Computed values

| Formula | Symmetry | System | Functional | Remark | Result | experimental value |
|---|---|---|---|---|---|---|
| BaAgP | I41md | - | PET-OMat-S (machine-learned potential) | - | directionally averaged lattice thermal conductivity κL at 300 K 1.841 W/(m·K); phonon thermal conductivity perpendicular to the c-axis at 300 K 1.997 W/(m·K); lattice thermal conductivity parallel to c (300 K) 1.530 W/(m·K); Tr(κL)/3 at 300 K with zero isotopic mass variance 1.847 W/(m·K) | - |
| orthorhombic ZrTiHf2O8 | Immm | - | DFT-PBEsol | doubtful: two programs disagree under PBEsol | directionally averaged lattice thermal conductivity κL at 300 K 7.533 W/(m·K); Tr(κL)/3 at 300 K with zero isotopic mass variance 7.560 W/(m·K) | - |
| zinc-blende CdS | F-43m | +1% biaxial strain in the (110) plane | DFT-PBEsol | doubtful: two programs disagree under PBEsol | directionally averaged lattice thermal conductivity κL at 300 K 16.02 W/(m·K); Tr(κL)/3 at 300 K with zero isotopic mass variance 16.90 W/(m·K) | unstrained CdS (P63mc): thermal conductivity = 0.16 W/(cm K) (283 K) |
| Pb2Ge3 | C2/m | - | DFT (r2SCAN) | doubtful; metallic, and in good metals electrons carry most of the heat; the lattice part leaves out scattering by electrons, so may be too high | directionally averaged lattice thermal conductivity κL at 300 K 3.900 W/(m·K); Tr(κL)/3 at 300 K with zero isotopic mass variance 3.952 W/(m·K) | - |
| trigonal CaAl2C2 | P-3m1 | at 4 GPa | PET-OMat-S+D3(BJ) (machine-learned potential) | - | directionally averaged lattice thermal conductivity κL at 300 K 34.17 W/(m·K); phonon thermal conductivity perpendicular to the c-axis at 300 K 39.55 W/(m·K); lattice thermal conductivity parallel to c (300 K) 23.42 W/(m·K); Tr(κL)/3 at 300 K with zero isotopic mass variance 35.15 W/(m·K) | - |
| orthorhombic InAlPSb | Pmm2 | at 1 GPa | PET-MAD-S 1.6 (machine-learned potential) | - | directionally averaged lattice thermal conductivity κL at 300 K 19.39 W/(m·K); Tr(κL)/3 at 300 K with zero isotopic mass variance 19.56 W/(m·K) | - |
| Al3BP3As | Pmm2 | +1% biaxial strain in the (001) plane | PET-OMat-S (machine-learned potential) | - | directionally averaged lattice thermal conductivity κL at 300 K 26.79 W/(m·K); Tr(κL)/3 at 300 K with zero isotopic mass variance 26.86 W/(m·K) | - |
| trigonal CaMg2Sb2 | P-3m1 | - | DFT-PBEsol | - | directionally averaged lattice thermal conductivity κL at 300 K 5.215 W/(m·K); phonon thermal conductivity perpendicular to the c-axis at 300 K 5.196 W/(m·K); lattice thermal conductivity parallel to c (300 K) 5.252 W/(m·K); Tr(κL)/3 at 300 K with zero isotopic mass variance 5.272 W/(m·K) | thermal conductivity = 4.55 W/(m K) (polycrystal, 295 K, laser flash) |
| hexagonal SrO | P63/mmc | - | PET-OMat-S (machine-learned potential) | - | directionally averaged lattice thermal conductivity κL at 300 K 6.466 W/(m·K); phonon thermal conductivity perpendicular to the c-axis at 300 K 6.044 W/(m·K); lattice thermal conductivity parallel to c (300 K) 7.310 W/(m·K); Tr(κL)/3 at 300 K with zero isotopic mass variance 6.483 W/(m·K) | SrO (Fm-3m): thermal conductivity = 10 W/(m K) (ceramic, 298 K); SrO (cubic, Fm-3m): thermal conductivity = 5 W/(m K) (293 K) |
| CdSiP2 | I-42d | - | PET-OMat-S (machine-learned potential) | - | directionally averaged lattice thermal conductivity κL at 300 K 11.78 W/(m·K); phonon thermal conductivity perpendicular to the c-axis at 300 K 12.10 W/(m·K); lattice thermal conductivity parallel to c (300 K) 11.14 W/(m·K); Tr(κL)/3 at 300 K with zero isotopic mass variance 12.12 W/(m·K) | thermal conductivity = 13.6 W/(m K) (chalcopyrite, single crystal), thermal conductivity = 13.6 W/(m K) (295 K) |
| rock-salt BaTe | Fm-3m | - | DFT-PBEsol | - | directionally averaged lattice thermal conductivity κL at 300 K 8.084 W/(m·K); Tr(κL)/3 at 300 K with zero isotopic mass variance 8.311 W/(m·K) | - |
| hexagonal ZrS2 | P63mc | - | r2SCAN+D3(BJ) | doubtful | directionally averaged lattice thermal conductivity κL at 300 K 11.00 W/(m·K); lattice thermal conductivity parallel to c (300 K) 2.659 W/(m·K); Tr(κL)/3 at 300 K with zero isotopic mass variance 11.19 W/(m·K) | ZrS2 (P-3m1): thermal conductivity = 2.22 W/(m K) |